InVO<sub>4</sub>-V was studied in DFT-r2SCAN, where its V/N equals 11 Å³ per atom. Experiment gives InVO4 (Cmcm) a volume of 13.53 Å³/atom (diffraction).
S1 Sb2 Y3 in P-3m1, #164 was studied in r2SCAN+D3(BJ), where its V/N equals 26 Å³ per atom.